Within PBE, LiMg4B3N6 (space group Im-3m, #229) is found to have a volume of 10.6 Å³/atom.
Within PBE, SbOF (space group Cc, #9) is found to have a net magnetic moment of 0.00 μB/atom.
Hg2OCl (space group P-1, #2) was studied in r2SCAN+D4, where its volume equals 23.8 Å³/atom. Experimentally, Hg2OCl (C2/c) has a volume of 20.13 Å³/atom (diffraction).
FeWO4 (space group Pc, #7) was studied in r2SCAN+U, where its calculated band gap equals 1.33 eV.
Bi3Se4Br (space group P21/m, #11) was studied in r2SCAN+rVV10, where its volume equals 29.5 Å³/atom.
Within r2SCAN, CaO2 (space group Pnma, #62) is found to have a formation energy of -2.13 eV/atom. As measured, CaO2 (I4/mmm) has a formation enthalpy of -157.5 kcal/mol.
GdPd2Bi (space group Fm-3m, #225) was studied in PBE, where its volume equals 21.3 Å³/atom.
Within r2SCAN+D4, RhO(OH) (space group Pmn21, #31) is found to have a calculated band gap of 1.34 eV.
Within r2SCAN, FeNiP (space group P-62m, #189) is found to have a largest atomic moment of 1.52 μB, a magnetisation of 0.00 T, a size of the spin polarisation at Fermi level of 0.0 % and a lead of parallel spins over the best other order of -20 meV per magnetic atom.
Within r2SCAN, La2PtSi3 (space group Imm2) is found to have a formation energy of -1.05 eV/atom.
Within r2SCAN with spin-orbit coupling in second variation, TaMnNi2 (space group I4/mmm, #139) is found to have an anisotropy constant K in r2SCAN of -13.99 MJ/m³, an anisotropy energy per magnetic atom in r2SCAN of -4.453 meV and an orbital moment of the most magnetic atom in r2SCAN of -0.007 μB.
Within r2SCAN, Be7P2Se4 (space group P-4m2, #115) is found to have a volume of 15.6 Å³/atom.
Within r2SCAN+U, La2MgNiO6 (space group C2/m, #12) is found to have a volume of 11.4 Å³/atom.
Ta2O5 (space group C2/m, #12) was studied in HSE06, where its calculated least direct gap equals 4.64 eV. Experimentally, Ta2O5 (Amm2) has a band gap of 4.0 eV (powder, diffuse reflectance).
CuMnS2 (space group Pna21, #33) was studied in PBE, where its largest atomic moment equals 3.58 μB, its magnetisation equals 0.62 T, its size of the spin polarisation at Fermi level equals 100 % and its lead of parallel spins over the best other order equals 23 meV per magnetic atom.
Within r2SCAN, BaRh2SnAs (space group I4mm) is found to have a density of 7.61 g/cm³, an energy above competing phases of -12 meV/atom, a cohesive energy of 4.62 eV/atom and a states at Fermi level of 0.43 per eV per atom.
Within r2SCAN+rVV10, CsPbIBr2 (space group P4/mmm, #123) is found to have a calculated band gap of 1.64 eV.
GdBi (space group Fm-3m, #225) was studied in HSE06, where its calculated band gap equals 0.00 eV.
Within r2SCAN+rVV10, AuAlS2 (space group I-42d, #122) is found to have a net magnetic moment of 0.00 μB/atom.
Within HSE06, YAg2BS4 (space group I-42m, #121) is found to have a calculated least direct gap of 0.88 eV.
Na3CdNi4O8 (space group C2/m) was studied in r2SCAN, where its density equals 5.61 g/cm³, its energy above competing phases equals 30 meV/atom, its cohesive energy equals 4.18 eV/atom and its states at Fermi level equals 0.12 per eV per atom.
Within r2SCAN, KTlF4 (space group P4/mmm, #123) is found to have a calculated band gap of 2.57 eV.
Gd6C2O5 (space group C2/m, #12) was studied in PBE, where its volume equals 16.7 Å³/atom.
Al2SiO5 (space group C2/c, #15) was studied in r2SCAN, where its density equals 3.99 g/cm³, its energy above competing phases equals 85 meV/atom and its cohesive energy equals 6.38 eV/atom. When Al2SiO5 (andalusite, Pnnm) is measured, the density is 3.16 g/cm³ (printed as specific gravity).